Simulation summary

crystal  symmetry  case  method  remark  result  experimental value
C-for-N substitution in a suspended h-BN monolayer  -  -  rev-vdW-DF2  such values missed their lab check  transition level ε(0/1+) measured from the VBM -0.50 eV; (+1/0) transition level referenced to vacuum -6.48 eV; transition level ε(1−/0) measured from the VBM 2.21 eV; (0/-1) transition level referenced to vacuum -3.76 eV  -
single B atom on a pristine freestanding h-BN monolayer  -  -  r2SCAN+rVV10  r2SCAN+rVV10 missed the one such barrier measured; bonds of the sheet break open; changing places with one of the sheet's atoms may be far easier  transition-state energy ETS for penetration (isolated-atom reference) 1.26 eV  -
polar orthorhombic (Pca21) HfO2  -  (011) epitaxial film, in-plane biaxial strain 0%  r²SCAN  not checked against measurements  εr^S (static, mean) 21.6; out-of-plane static dielectric constant at fixed strain 22.8; direction-averaged optical permittivity 4.71; clamped static relative permittivity along a (long axis) 19.2; static relative permittivity εr along the b axis at constant strain 23.7; static dielectric constant parallel to the polarization axis c at constant strain 22.0  -
0.5 ML O(3-fold hollow)/Mo(110)-(2×1)  -  Si atom (in C3H9Si; bonded to 3 C, and to O of the surface) of reacted SiMe3Cl (split into C3H9Si (on O) and Cl (on Mo)), 0.89 nm⁻² coverage  r2SCAN ΔSCF on r2SCAN+rVV10 geometries  not checked against measurements; other products may be lower  Si 2p3/2 CLS (reference: Si bonded to 3 C and Cl in gaseous SiMe3Cl, adsorbate-free surface WF added) -0.99 eV; initial-state part of the Si 2p3/2 shift (relative to Si bonded to 3 C and Cl in gaseous SiMe3Cl, after adding the adsorbate-free surface's work function) 0.69 eV; final-state (screening) part of the Si 2p3/2 shift (relative to Si bonded to 3 C and Cl in gaseous SiMe3Cl, after adding the adsorbate-free surface's work function) -1.68 eV  -
third intermediate in the aqueous cleavage of the Si-O bond of Si(OH)3-OH by H2O2 (keeping its O-O bond)  -  3 further explicit waters, etchant at 1 mol/L, associative path; at this point: adduct  ωB97M-V/SMD//B3LYP-D4  -  Si(central)–O(leaving) Wiberg index 0.37; IAO charge on the central Si atom 1.88 e; IAO charge on the leaving O -0.70 e  -
HfCo6Ge6  P6/mmm, hexagonal  relaxed using the r2SCAN functional  r2SCAN+SOC  -  ⟨vF⟩ 3.79 ×10⁵ m/s  -
non-crystalline InGaZnO4  -  Ga atom (bonded to 4 O; 3.48 Å from the defect) at an O vacancy holding one H (charge -1; as H on metal; the missing O was bonded to 1 In, 1 Ga and 2 Zn; nearest metals Ga at 2.0 Å, In at 2.1 Å, Zn at 2.3 Å, Zn at 2.4 Å and In at 3.6 Å)  r²SCAN  not checked against measurements; a learned potential made the glass; it may ionize in a larger cell; metals trap two of the electrons, and in HSE06 such forms are almost never as stable as charge +1; without the cell's charged background, about 0.2 eV higher per unit of positive charge; with the core hole its sign may differ  initial-state ΔBE(Ga 1s) vs. the Ga mean in the defect-free film 0.00 eV; initial-state Ga 1s core-level shift (CLS) from the same atom's binding energy in the pristine structure 0.02 eV  -
B2 RuAl  Pm-3m  -  rev-vdW-DF2  -  formation energy -0.6 eV/atom  formation enthalpy -124.1 kJ/mol (powder, direct synthesis calorimetry)
TiAlN2  I41/amd, tetragonal  F bound to the Al vacancy, F next to 1 Al and 2 Ti and 4 N, one Ti atom moved from its own site to a site of Al, including the vacancy's formation, F taken from F2 gas, removed Al referred to the pure element  r²SCAN  not checked against measurements  energy of solution ΔE_sol (ZPE not included) 1.47 eV; heat of solution with zero-point correction 1.52 eV  -
gaseous BPhCl2  -  -  PBE0-D3(BJ)  -  B-C bond length (central atom to ligand) 1.540 Å; B-Cl bond length (central atom to ligand) 1.753 Å; intrinsic atomic orbital charge on the central B 0.20 e; net Bader charge on the B center 2.04 e  -
NO adlayer on the Si-terminated MoSi2(112) surface (tetragonal phase)  -  simulation cell of 1.24 nm² in the surface plane  RPBE//rev-vdW-DF2  not checked against measurements; the surface itself rearranges; at best metastable in rev-vdW-DF2; lies above a mixture of thinner and denser layers in rev-vdW-DF2  integral adsorption energy per adsorbate at 8.1 nm⁻² (negative if bound) -1.57 eV  -
LiTaO3  R3c, rhombohedral  LiNbO3-type crystal, [10-11] tensile test, cell otherwise free to relax  r²SCAN  past the first instability in r2SCAN  d(Li–O) of the most stretched bond at tensile strain ε = 15% 3.230 Å; d(Li–O) of the most stretched bond at tensile strain ε = 17.5% 3.487 Å; d(Li–O) of the most stretched bond at tensile strain ε = 18.9% 3.622 Å; d(Li–O) of the most stretched bond at tensile strain ε = 20% 3.736 Å; d(Li–O) of the most stretched bond at tensile strain ε = 21.2% 3.851 Å; d(Li–O) of the most stretched bond at tensile strain ε = 22.5% 3.975 Å  -
the reaction CH3CH2C* → CH3CHC* + H* on Sc/Si-terminated ScSi(010) (axes c < a < b)  -  -  harmonic transition-state theory on optB88-vdW//rev-vdW-DF2  the same calculation in rev-vdW-DF2 missed its lab check on barriers  log₁₀(k_−1/s⁻¹), reverse step, per site with θ = 1 for each reacting adsorbate, T = 300 °C 5.7  -
amorphous 1:3:6 indium-gallium-zinc oxide  -  O atom (bonded to 1 In, 1 Ga and 2 Zn; 3.83 Å from the defect) at an O vacancy (charge 0; the missing O was bonded to 1 In, 2 Ga and 1 Zn; nearest metals Ga at 1.7 Å, Ga at 1.7 Å, Zn at 1.8 Å, In at 2.7 Å and Ga at 3.2 Å)  r²SCAN  such values missed their lab check; a learned potential made the glass  ¹⁷O quadrupolar coupling constant C_Q -3.19 MHz; quadrupolar asymmetry 0.79  -
Si-doped rutile TiO2 (1 Si replacing Ti in 8 formula units)  -  (110) film clamped to the lattice of SnO2, space group P1, the ideal rutile cell's axes a ≤ b, single domain at 0 K and fixed strain  LDA  the same calculation in r2SCAN+rVV10 missed its lab check; for one orientation of the dopants; the cell is polar, so this may be a frozen ferroelectric's response; undoped rutile TiO2 comes out much too soft  large-signal εr (E ⊥ film plane, ±1 MV/cm) 34.7; out-of-plane polarization change ΔP⊥ under a field of 1 MV/cm applied in the stiffer sense 2.96 μC/cm²; out-of-plane energy storage density at 1 MV/cm (stiffer polarity) 1.47 J/cm³  -
CH3CHCH2* dissociation to CH3CHCH* + H* at the (0001) surface of ruthenium  -  -  RPBE//rev-vdW-DF2  not checked against measurements  reaction energy with each species adsorbed separately -0.35 eV  -
β-Si3N4  P63/m  Al on Si's site next to a vacancy of N, in its lowest form at each charge  HSE06  not checked against measurements  formation energy relative to the unstrained crystal at -1.5% hydrostatic volume strain, defect charge 0 -16 meV; formation energy relative to the unstrained crystal at +1.5% hydrostatic volume strain, defect charge 0 -3 meV; strain-induced shift in formation energy under -2% in-plane biaxial strain on (001), charge state q = 0 -212 meV; strain-induced shift in formation energy under +2% in-plane biaxial strain on (001), charge state q = 0 19 meV; change in defect formation energy at -1% strain under uniaxial stress along [100] for charge state 0, most favorable orientation -42 meV; change in defect formation energy at +1% strain under uniaxial stress along [100] for charge state 0, most favorable orientation -16 meV  -
defect complex of N_O and H near the interface of amorphous HfO2 on amorphous In3GaZn2O8  -  z = 6.4 Å into amorphous In3GaZn2O8, with z = 0 at interface 1  r²SCAN  one site in one model; includes a wider rearrangement of the stack; the passivant doesn't stay bonded at the defect; not checked against measurements  energy change on passivation, atoms exchanged with H2 molecules, Fermi level at midgap of amorphous In3GaZn2O8 (negative if exothermic) -1.40 eV  -
TiN  Fm-3m, cubic  He bound to the Ti vacancy, He in 6-fold N coordination  RPBE on rescaled r2SCAN geometries  not checked against measurements  vacancy trapping energy of interstitial helium neglecting zero-point energy (positive when trapping is favorable) 3.78 eV; zero-point-corrected vacancy binding energy E_bind of interstitial He (ZPE from r2SCAN, positive when binding is favorable) 3.82 eV  -
a-SiO2 (4.1 OH/nm²)  -  diethylzinc adsorbed on a full inhibitor layer of (dimethylamino)trimethylsilane (bound by SiMe3(NMe2) + H* → SiC3H9* + C2H7N; 2.8 per nm²), less one molecule per cell,, lateral cell area: 1.45 nm²  transition-state theory on HSE06-D3(BJ)//r2SCAN+rVV10  not checked against measurements; one patch of a glass that a learned potential made; the slab has a lower form; with estimated vibrations  Arrhenius activation energy of molecular desorption at 250 °C 0.66 eV; log10 of the rate coefficient for molecular desorption in s⁻¹ at 150 °C 9.1; log10 of the rate coefficient for molecular desorption in s⁻¹ at 250 °C 10.6; log10 of the rate coefficient for molecular desorption in s⁻¹ at 350 °C 11.6  -
gaseous RuO  -  name: ruthenium monoxide  r2SCAN-D4//ωB97X-D3(BJ)  the triplet is spin-contaminated, so the true gap may differ much  E(triplet) − E(quintet) 0.67 eV  -
Al(CH2CHCH2)(C2H5)(a) → Al(C2H5)(a) + CH2CHCH2(a), NiAl(110), Al/Ni termination  -  -  RPBE//rev-vdW-DF2  this method puts whole depositions too far uphill  reaction energy with each species adsorbed separately 0.06 eV  -
bare Mo(110) as against amorphous SiO2 with 4.1 × 10¹⁴ OH/cm²  -  initial uptake of MoOCl4 after the inhibitor butylphosphonic acid (100 Pa; a layer with a one-molecule gap in each cell wherever it stays), precursor pressure at the surface 10 Pa  transition-state theory on optB88-vdW//r2SCAN+rVV10 (no better than guessing on published processes)  r2SCAN+rVV10 missed its lab check on sticking probabilities; first steps on ideal surfaces, not a film's selectivity; one patch of a glass that a learned potential made; the limits are for a further step that takes 1 s or no time; the slab has a lower form; this approach missed its lab check on selectivity; uptake on SiO2 is rough  lower bound on log10(r_uptake on Mo(110) / r_uptake on SiO2) at 250 °C 0.0; upper limit of log10 of the uptake rate on Mo(110) over that on SiO2 at 250 °C 6.3  -
MgF2 (bulk)  P42/mnm  etch reaction MgF2(s) + HI(g) → MgFI(g) + HF(g)  r2SCAN+rVV10  -  total reaction energy per atom removed 4.08 eV  -
an extra Cl atom in amorphous Ta4N5  -  mean over cells, without zero-point energy  RPBE on rescaled r2SCAN geometries  not checked against measurements; a most stable site has a host atom moved to another place, and a lower one may have been missed; the glass itself settled at a site, which makes this unsure; an unconverged hop may be higher; leaves out a cell with no converged saddle; for H in metallic glasses such barriers are mostly above the measured ones; a learned potential made the glass  activation barrier for diffusion 3.26 eV  -
the transition state of the gas-phase reaction Al(CH3CH(CH3)O)(CH3)2 + cyclo[CH2SiH2CH2SiH2] → Al(CH2SiH2CH2SiH2OCH(CH3)2)(CH3)2  -  singlet path; second reactant: a molecular model of a carbosilane ring of two Si; surface modeled: a low-k organosilicate  ωB97X-D3(BJ)  another of the model's groups binds in the highest saddle, which may lie too low  Si-O distance (forming bond) 1.89 Å; Mayer bond order of the incipient Si···O bond 0.55  -
the gas-phase dissociative ionization e⁻ + BMe3(OH2) → BMe3⁺ + H2O + 2 e⁻  -  -  r2SCAN-D4//ωB97X-D3(BJ)  not checked against measurements  thermochemical reaction threshold ΔE(0 K) 9.53 eV  -
gaseous Ru(MeCp)(NH2)⁻  -  doublet, anion of: amido(methylcyclopentadienyl)ruthenium  ωB97X-D3(BJ)  -  ZPE 3.670 eV  -
gaseous Ga(tBu)3  -  name: tris(tert-butyl)gallium  ωB97X-D3(BJ)  -  ZPE 9.945 eV  -
elementary step CHCN* + * → CH* + CN* on Co(0001)  -  -  RPBE//rev-vdW-DF2  not checked against measurements  reaction energy with each species adsorbed separately -0.31 eV  -
gaseous [GaH2(NEtMe)]2  -  -  PBE0-D3(BJ)  -  permanent dipole moment 0.40 D; E_HOMO -7.08 eV; theoretical frontier orbital energy gap 6.88 eV; ZPE 662.6 kJ mol⁻¹; standard-state entropy at 298 K 509 J/(mol K); ω of the strongest IR band (harmonic) 697 1/cm  -
amorphous Si2N2O surface model with NH2, OH and NH groups at respective areal densities of 1.7, 3.4 and 3.4 nm⁻²  -  reaction N-H* + SiH4 → N-SiH3* + H2, lateral cell area: 1.18 nm²  ωB97M-V//r2SCAN+rVV10 with a CCSD(T) cluster correction  not checked against measurements; its edge-sharing tetrahedra may be unusually reactive; one patch of a glass that a learned potential made; the slab has a lower form  final-state energy with products adsorbed, relative to reactants at infinite separation -0.54 eV; ΔE_rxn (separated reactants → separated products) -0.48 eV; energy cost of desorbing the volatile by-product 0.06 eV  -